Computed values

| Crystal | Space group | System | measured | Functional | Volume [Å³/atom] |
|---|---|---|---|---|---|
| TcTaSb | F-43m, cubic | - | - | DFT-r2SCAN | 20 |
| Au$_{3}$YS$_{3}$ | R-3, rhombohedral | - | - | r2SCAN+rVV10 | 24 |
| ZnMg$_{2}$Te$_{3}$ | Cmc2$_{1}$, orthorhombic | - | - | DFT-r2SCAN | 32 |
| Nb$_{2}$TiSrN$_{5}$ | P4/nbm, tetragonal | - | - | DFT-r2SCAN | 13 |
| LaCu2Au4 | P63/mcm | - | - | DFT-r2SCAN | 18 |
| IrCoMnSi | F-43m, cubic | - | - | DFT-r2SCAN | 12 |
| Mn$_{2}$CuSrO$_{5}$ | P2/c, monoclinic | - | - | r2SCAN+U | 12 |
| BiIn | P4$_{2}$/mnm, tetragonal | - | BiIn (P4/nmm): volume = 29.88 Å³/atom (diffraction) | DFT-r2SCAN | 41 |
| AuNi$_{2}$ | P-1, triclinic | - | - | DFT-r2SCAN | 13 |
| AlBSF$_{4}$ | P-1, triclinic | - | - | r2SCAN+rVV10 | 14 |
| TcCoO$_{3}$ | R32, rhombohedral | - | - | DFT-r2SCAN | 11 |
| MgTi2Au | F-43m | - | - | DFT-r2SCAN | 17 |
| NiMgGe$_{3}$As$_{4}$ | C2/m, monoclinic | - | - | r2SCAN+rVV10 | 20 |
| Mo3CrC3 | Pmn21 | - | - | DFT-r2SCAN | 11 |
| Ni$_{2}$MnLa | R-3m, rhombohedral | - | - | DFT-r2SCAN | 16 |
| NiYO$_{2}$ | C2/m, monoclinic | - | - | r2SCAN+U | 15 |
| SnAuRb$_{2}$ | I-4c2, tetragonal | - | - | DFT-r2SCAN | 38 |
| Ni$_{3}$CaSe$_{4}$ | C2/m, monoclinic | - | - | DFT-r2SCAN | 19 |
| Sn$_{6}$ZnTi | Fm-3m, cubic | - | - | DFT-r2SCAN | 24 |
| PbPd2TiO5 | Cmmm | - | - | DFT-r2SCAN | 13 |
| ZrWO5 | P-1 | - | - | r2SCAN+rVV10 | 12 |
| Ru$_{3}$O$_{8}$ | Cmmm, orthorhombic | - | - | DFT-r2SCAN | 11 |
| Au$_{2}$Cu$_{3}$Ti | Cmcm, orthorhombic | - | - | DFT-r2SCAN | 14 |
| Cu$_{2}$Na$_{2}$F$_{7}$ | Imma, orthorhombic | - | - | r2SCAN+U | 12 |
| LiNbO3-type SnZnO$_{3}$ | - | - | - | DFT-r2SCAN | 11 |
| AgMg$_{3}$Sb$_{3}$ | Cm, monoclinic | - | - | r2SCAN+rVV10 | 25 |
| RuRe$_{2}$P$_{3}$ | Pnma, orthorhombic | - | - | r2SCAN+rVV10 | 14 |
| NbMgO$_{3}$ | R3c, rhombohedral | - | - | DFT-r2SCAN | 11 |
| TaO$_{6}$C$_{2}$ | C2/m, monoclinic | - | - | r2SCAN+rVV10 | 13 |
| CuLa$_{3}$O$_{4}$N | C2/m, monoclinic | - | - | DFT-r2SCAN | 15 |
| GeSb2Se6 | P2 | no spin | - | r2SCAN+rVV10 | 27 |
| CoMn$_{2}$Si$_{3}$ | P2$_{1}$, monoclinic | - | - | DFT-r2SCAN | 11 |